Simulation summary

According to HSEsol, Ge2In2O5 (#164) (with the lattice vectors of Sc2Ge2O5) has a calculated Eg of 1.30 eV.
At the HSE06 hybrid DFT level, gamma-magnesium hydride shows a calculated Eg of 4.77 eV.
According to PBE0, Ba2O6SnTi (#123) has a calculated Eg of 4.03 eV.
According to vdW-DF2, zirconium disulfide (ZrS2) (#164) has a calculated Eg of 0.99 eV. In the lab, it shows a band gap of 1.82 eV.
According to HSEsol, alpha-quartz silica (#154) (under biaxial strain of -3% in the (0001) plane) has a calculated Eg of 7.74 eV. As measured, unstrained SiO2 (quartz, P3121) has a band gap of 9.0 eV (approximate).
At the PBE0@PBE level, AsMgPZn2 (#156) shows a calculated Eg of 1.49 eV.
At the DFT-LDA level, AgCd2InS4 (Pmn21) shows a calculated Eg of 0.55 eV.
According to HSE06 hybrid DFT, BaKNbO6Zr (#216) (with the lattice vectors of KBaTiNbO6) has a calculated Eg of 3.90 eV.
According to revPBE, a 2D sheet of lead(II) oxide (PbO) has a calculated Eg of 2.79 eV.
According to DFT-LDA, stibiocolumbite (NbO4Sb) (under biaxial strain of -0.5% in the (001) plane) has a calculated Eg of 2.52 eV. In experiments on unstrained NbO4Sb (Pna21), the band gap is 3.12 eV (powder).
At the rSCAN level, RbGaCuAs2 (P-4m2) (at 8 GPa) shows a calculated Eg of 0.00 eV.
At the r2SCAN meta-GGA level, N2TaV (#164) shows a calculated Eg of 0.00 eV.
According to r²SCAN+rVV10, alpha-AuF6O2 (8 GPa) has a calculated Eg of 0.00 eV.
According to GW (G₀W₀@PBE), MoTe4W (#187) (under biaxial strain of +1.5% in the (0001) plane) has a calculated Eg of 0.97 eV.
At the GW (G₀W₀@LDA) level, strontium hydride chloride (SrHCl) (#129) shows a calculated Eg of 6.04 eV.
According to DFT (PBE), HfTi3O8 (C222) (+2.4% uniaxial strain along [010]) has a calculated Eg of 2.50 eV.
At the PBE+D3 level, delta-gallium selenide (under biaxial strain of +3% in the (0001) plane) (remark: doubtful: the gap is so narrow that the bands may be crossed or inverted) shows a calculated Eg of 0.12 eV. Experiment gives GaSe (P63mc) a band gap of 3.5 eV (film, 1 layer, 77 K, scanning tunnelling spectroscopy).
According to HSE06 hybrid DFT, InO6Sc3 (#146) has a calculated Eg of 5.42 eV.
At the PBE0 level, lead scandium niobate (Pb2ScNbO6) (#123) shows a calculated Eg of 3.13 eV. In the lab, Pb2ScNbO6 (alloy, Pm-3m) shows a band gap of 3.2 eV (optical absorption edge).
At the HSE06@PBE level, AlGa2N3 (#156) ((10-10) plane strained biaxially by +2.4%, remaining dimensions unchanged) shows a calculated Eg of 2.96 eV. In the lab, AlGa2N3 (alloy, P63mc) shows a band gap of 4.09 eV (film, photoluminescence peak).
At the HSE06+SOC level, wurtzite gallium nitride (3 GPa) shows a calculated Eg of 3.06 eV. When GaN (hexagonal, P63mc) at ambient pressure is measured, the band gap is 3.5 eV (0 K).
At the DFT-LDA level, Ge7Si4Sn (#156) (under biaxial strain of +3% in the (0001) plane) shows a calculated Eg of 0.00 eV.
At the DFT-LDA level, CaCdF4 (#166) (under biaxial strain of +0.75% in the (10-10) plane) shows a calculated Eg of 3.91 eV.
At the PBE0@PBE level, Ca2ZrSnO6 (I4/m) shows a calculated Eg of 6.72 eV.
At the r²SCAN+rVV10 level, GeNbSb (#129) shows a calculated Eg of 0.00 eV.
According to PBE0, CrF6K2Mg (#139) (5 GPa) has a calculated Eg of 4.99 eV.
According to HSE06@PBE, Al2LaO6Y (#44) has a calculated Eg of 6.00 eV.
According to GW (G₀W₀@PBEsol), Al2GaS6Sc (#146) has a calculated Eg of 2.84 eV.
At the HSE06@PBE level, a sheet of BN shows a calculated Eg of 5.64 eV.
According to HSE06@PBE, Ba3HfO9Zr2 (#65) ((001) plane strained biaxially by +3%, remaining dimensions unchanged) has a calculated Eg of 4.90 eV.
According to r2SCAN meta-GGA, CuFeO12V4 (#2) (remark: doubtful: the gap is so narrow that the bands may be crossed or inverted) has a calculated Eg of 0.11 eV.
According to r2SCAN meta-GGA, NaBaZrBiO6 (P4/nmm) (-1.5% uniaxial strain along [110]) has a calculated Eg of 2.05 eV.